Computed values

Crystal & Symmetry & Case & measured & Theory & Remark & Result \\
\hline
Ga$_3$BP$_4$ & Cm & - & - & r2SCAN & - & electron band mass 0.36 m0 \\
Pb$_2$SnBr$_6$ & R$\bar{3}$m & - & - & rSCAN & - & electron band mass 0.46 m0 \\
HfSnSe$_2$Te$_2$ & C2/m & - & - & optB88-vdW & - & N(E) within ~0.2 eV of E$_F$ 0.505 states/eV per atom \\
BaCaMg & I4mm & +2% biaxial strain in the (110) plane & - & r2SCAN & - & cell volume per atom 43.6 Å³/atom \\
wurtzite beryllia & - & +2% biaxial strain in the (10-10) plane & unstrained BeO (P63mc): volume 6.90 Å³/atom (diffraction) & Tersoff (force field) & - & cell volume per atom 7.7 Å³/atom \\
MgSnF6 & C2/m & - & - & AK13 & - & electron band mass 1.10 m0 \\
Au2CdGeSeSTe2 & Cm & - & - & OFR2 & doubtful: the gap is so narrow that the bands may be crossed or inverted & calculated minimum vertical band gap 0.143 eV \\
BaRaZrSnO$_6$ & F$\bar{4}$3m & - & - & r2SCAN & - & highest Γ-point phonon frequency of the simulation cell 754.0 cm⁻¹; mixing energy relative to Ra$_2$ZrSnO$_6$ and Ba$_2$ZrSnO$_6$ in the Fm$\bar{3}$m structure 1.711 meV per atom \\
Y2RhGe & Amm2 & - & - & PBEsol & - & wavenumber of the lowest-lying optical phonon at the Brillouin zone centre (negative if imaginary) 83.03 cm⁻¹ \\
ZnGa$_6$SiN$_8$ & P$\bar{4}$2m & - & - & PBEsol & - & shear modulus (VRH average) 105.7 GPa; aggregate Young's modulus Y (VRH) 267.9 GPa; C$_{11}$ 279.8 GPa; C$_{12}$ 150.0 GPa; C$_{13}$ 149.9 GPa \\
ordered Sr$_{0.5}$Ca$_{0.5}$Te & P4/mmm & - & - & PET-OMat-S (machine-learned potential) & - & cell volume per atom 35.5 Å³/atom \\
CaAs$_2$O$_6$ & C2/m & - & - & PBEsol & - & bulk modulus 27 GPa \\
Ag$_2$GaBO$_4$ & I$\bar{4}$ & - & - & TASK & - & electron band mass 0.35 m0 \\
Hf$_2$TiS$_5$Se & Cm & - & - & r2SCAN+D3(BJ) & - & calculated minimum vertical band gap 0.698 eV \\
SbI$_3$Br$_2$Cl$_6$ & P$\bar{1}$ & - & - & HSE06+D3(BJ) & - & calculated band gap 2.18 eV \\
HgBeC$_4$N$_4$S$_4$ & I$\bar{4}$ & - & - & vdW-DF3-opt1 & - & cell volume per atom 17.7 Å³/atom \\
barium metasilicate & R$\bar{3}$m & -4.5% uniaxial strain along [1-100] & - & PET-MAD-S 1.6 (machine-learned potential) & - & cell volume per atom 11.6 Å³/atom \\
Cd2HgZnSe3S & Pmm2 & -2.4% biaxial strain in the (001) plane & - & HSE06 & - & cell volume per atom 26.1 Å³/atom \\
Ti$_2$In & Cmcm & - & - & HSE06 & without LO-TO splitting & highest-frequency Γ mode without LO–TO splitting 290 cm⁻¹ \\
tantalum(IV) sulfide & R$\bar{3}$m & - & - & r2SCAN+rVV10 & - & N(E) within ~0.2 eV of E$_F$ 0.511 states/eV per atom; average electron speed at the Fermi level 5.223 10⁵ m/s \\
Sr$_3$NF$_3$ & Pm$\bar{3}$m & - & - & r2SCAN & - & calculated minimum vertical band gap 1.499 eV \\
AgCu2 & I4/mcm & - & - & PET-MAD-S 1.6 (machine-learned potential) & without LO-TO splitting & highest-frequency Γ mode without LO–TO splitting 268 cm⁻¹ \\
Y$_2$GaTe & R$\bar{3}$m & - & - & HISS & - & N(E) within ~0.2 eV of E$_F$ 0.322 states/eV per atom; average electron speed at the Fermi level 6.569 10⁵ m/s \\
CsKNb$_2$O$_6$ & R3m & - & - & HSE12s & - & calculated minimum vertical band gap 4.431 eV \\